{"compound": "Pd3Te2", "space_group": "No. 63", "method": "DFT (r2SCAN)", "lattice constant a [angstrom]": 3.897, "b-axis lattice constant [angstrom]": 12.77, "cell length c [angstrom]": 7.980, "theoretical density [g/cm^3]": 9.612, "mean nearest-neighbour (NN) spacing [angstrom]": 2.713, "expt.": "density 9.87 g/cm³ (Rh3Te2 type, X-ray density, X-ray diffraction)"}
{"compound": "Ba2F2O2Pt", "space_group": "No. 139", "system": "(110)-plane biaxial strain: -2.4%", "method": "DFT (r2SCAN)", "lattice constant a [angstrom]": 4.140, "cell length c [angstrom]": 13.81, "theoretical density [g/cm^3]": 7.578, "mean nearest-neighbour (NN) spacing [angstrom]": 2.373, "shortest center-to-vertex distance in the Ba coordination polyhedron [angstrom]": 2.600, "maximum first-shell bond length around barium [angstrom]": 2.796}
{"compound": "Co4FeMn2Ni5", "space_group": "No. 25", "method": "DFT-PBEsol", "lattice constant a [angstrom]": 3.487, "b-axis lattice constant [angstrom]": 3.512, "cell length c [angstrom]": 10.33, "theoretical density [g/cm^3]": 9.118, "mean nearest-neighbour (NN) spacing [angstrom]": 2.439, "shortest center-to-vertex distance in the Ni coordination polyhedron [angstrom]": 2.434}
{"compound": "Mo3Nb3W2", "space_group": "No. 71", "system": "(001)-plane biaxial strain: +1%", "method": "DFT (r2SCAN)", "lattice constant a [angstrom]": 3.234, "b-axis lattice constant [angstrom]": 4.561, "cell length c [angstrom]": 18.07, "theoretical density [g/cm^3]": 11.64, "mean nearest-neighbour (NN) spacing [angstrom]": 2.738, "shortest center-to-vertex distance in the Nb coordination polyhedron [angstrom]": 2.774}
{"compound": "Ni3Au2Zn3", "space_group": "P-4m2", "system": "+0.75% uniaxial strain along [001]", "method": "DFT (r2SCAN)", "lattice constant a [angstrom]": 3.741, "cell length c [angstrom]": 7.583, "theoretical density [g/cm^3]": 11.99, "mean nearest-neighbour (NN) spacing [angstrom]": 2.626, "shortest center-to-vertex distance in the Au coordination polyhedron [angstrom]": 2.617, "maximum first-shell bond length around gold [angstrom]": 2.710}
{"compound": "Hf3In2", "space_group": "R-3m", "system": "at 1 GPa", "method": "DFT (r2SCAN)", "lattice constant a [angstrom]": 4.930, "cell length c [angstrom]": 15.25, "theoretical density [g/cm^3]": 11.87, "mean nearest-neighbour (NN) spacing [angstrom]": 2.953, "shortest center-to-vertex distance in the In coordination polyhedron [angstrom]": 2.878, "maximum first-shell bond length around indium [angstrom]": 3.601}
{"compound": "Mg3Lu4Al", "space_group": "P4/mmm", "system": "+2.4% biaxial strain in the (001) plane", "method": "DFT (r2SCAN)", "lattice constant a [angstrom]": 3.734, "cell length c [angstrom]": 14.35, "theoretical density [g/cm^3]": 6.635, "mean nearest-neighbour (NN) spacing [angstrom]": 3.180, "shortest center-to-vertex distance in the Mg coordination polyhedron [angstrom]": 3.214, "maximum first-shell bond length around magnesium [angstrom]": 3.734}
{"compound": "Pd4Cu3Ge", "space_group": "I4/mmm", "system": "-1.2% biaxial strain in the (001) plane", "method": "DFT (r2SCAN)", "lattice constant a [angstrom]": 4.271, "cell length c [angstrom]": 11.78, "theoretical density [g/cm^3]": 10.64, "mean nearest-neighbour (NN) spacing [angstrom]": 2.584, "shortest center-to-vertex distance in the Ge coordination polyhedron [angstrom]": 2.582, "maximum first-shell bond length around germanium [angstrom]": 3.020}
{"compound": "tetragonal BiOBr", "space_group": "P4/nmm", "system": "-1.5% biaxial strain in the (001) plane", "method": "HSE06+D3", "lattice constant a [angstrom]": 3.838, "cell length c [angstrom]": 8.672, "theoretical density [g/cm^3]": 7.926, "mean nearest-neighbour (NN) spacing [angstrom]": 2.584, "shortest center-to-vertex distance in the O coordination polyhedron [angstrom]": 2.300, "maximum first-shell bond length around oxygen [angstrom]": 2.300, "expt.": "unstrained BiOBr (P4/nmm): density 8.08 g/cm³ (288 K); unstrained BiOBr (tP6, P4/nmm): a = 3.93 Å"}
{"compound": "BiCdSbZn2", "space_group": "No. 164", "system": "(0001)-plane biaxial strain: -1%", "method": "DFT (r2SCAN)", "lattice constant a [angstrom]": 4.317, "cell length c [angstrom]": 15.35, "theoretical density [g/cm^3]": 7.696, "mean nearest-neighbour (NN) spacing [angstrom]": 2.802, "shortest center-to-vertex distance in the Cd coordination polyhedron [angstrom]": 3.076, "maximum first-shell bond length around cadmium [angstrom]": 3.130}
{"compound": "SbSc4Te4", "space_group": "No. 12", "system": "under uniaxial strain of -1% in the [001] direction", "method": "DFT (r2SCAN)", "lattice constant a [angstrom]": 13.80, "b-axis lattice constant [angstrom]": 4.150, "cell length c [angstrom]": 10.09, "theoretical density [g/cm^3]": 5.374, "mean nearest-neighbour (NN) spacing [angstrom]": 2.910, "shortest center-to-vertex distance in the Te coordination polyhedron [angstrom]": 2.896}
{"compound": "wolframite-type MgWO4", "space_group": "P2/c", "system": "+0.5% biaxial strain in the (001) plane", "method": "hybrid DFT (HSE06)", "lattice constant a [angstrom]": 4.713, "b-axis lattice constant [angstrom]": 5.713, "cell length c [angstrom]": 4.912, "theoretical density [g/cm^3]": 6.835, "mean nearest-neighbour (NN) spacing [angstrom]": 1.873, "shortest center-to-vertex distance in the W coordination polyhedron [angstrom]": 1.790, "expt.": "MgWO4 (P2/c): a = 4.689, b = 5.675, c = 4.929 Å (on the paper's own axes); unstrained MgWO4 (P2/c): density 6.89 g/cm³"}
{"compound": "Nb7Ge", "space_group": "I4/mmm", "method": "DFT (r2SCAN)", "lattice constant a [angstrom]": 4.653, "cell length c [angstrom]": 13.05, "theoretical density [g/cm^3]": 8.498, "mean nearest-neighbour (NN) spacing [angstrom]": 2.834, "shortest center-to-vertex distance in the Ge coordination polyhedron [angstrom]": 2.853, "maximum first-shell bond length around germanium [angstrom]": 2.853}
{"compound": "C2KO2Rb", "space_group": "No. 63", "system": "under uniaxial strain of +3% in the [010] direction", "method": "hybrid DFT (HSE06)", "lattice constant a [angstrom]": 5.744, "b-axis lattice constant [angstrom]": 13.35, "cell length c [angstrom]": 5.729, "theoretical density [g/cm^3]": 2.729, "mean nearest-neighbour (NN) spacing [angstrom]": 1.778, "shortest center-to-vertex distance in the O coordination polyhedron [angstrom]": 1.300}
{"compound": "C2F6Hg2O6Se2", "space_group": "No. 2", "system": "P = 1.5 GPa", "method": "HSE06+D3", "lattice constant a [angstrom]": 5.143, "b-axis lattice constant [angstrom]": 5.389, "cell length c [angstrom]": 9.737, "theoretical density [g/cm^3]": 4.951, "mean nearest-neighbour (NN) spacing [angstrom]": 1.554, "Se-site bond length averaged over the 3 nearest neighbours [angstrom]": 1.628}
{"compound": "F5H2NTe", "space_group": "No. 4", "system": "P = 1.5 GPa", "method": "rev-vdW-DF2", "lattice constant a [angstrom]": 5.011, "b-axis lattice constant [angstrom]": 8.651, "cell length c [angstrom]": 5.026, "theoretical density [g/cm^3]": 3.909, "mean nearest-neighbour (NN) spacing [angstrom]": 1.603, "shortest center-to-vertex distance in the N coordination polyhedron [angstrom]": 1.031, "expt.": "F5H2NTe (P21): a = 5.163, b = 9.083, c = 5.262 Å (single crystal, 160 K, single-crystal X-ray diffraction, on the paper's own axes)"}